With r²SCAN, we obtain for Fe₅Pt₃N [#119] an average volume per atom of 13 Å³ per atom. Calculations on NaFeSe₂ [#15] with r2SCAN+rVV10 yield an average volume per atom of 24 Å³ per atom. With r²SCAN, we obtain for MnPtO₄ [#65] an average volume per atom of 10 Å³ per atom. Calculations on BaNd2ZnO5 [I4/mcm] with r²SCAN yield an average volume per atom of 15 Å³ per atom. As measured, it has a volume of 14.72 Å³/atom (diffraction). Calculations on V₃Ni₅Be₈ [#139] with r2SCAN+rVV10 yield an average volume per atom of 9 Å³ per atom. With r2SCANh, we obtain for PbMg(CO₃)₂ [#155] an average volume per atom of 12 Å³ per atom. With r²SCAN, we obtain for EuNbN₂ [#227] an average volume per atom of 13 Å³ per atom. With r2SCAN+rVV10, we obtain for Ti₂RuBeP₂ [#115] an average volume per atom of 13 Å³ per atom.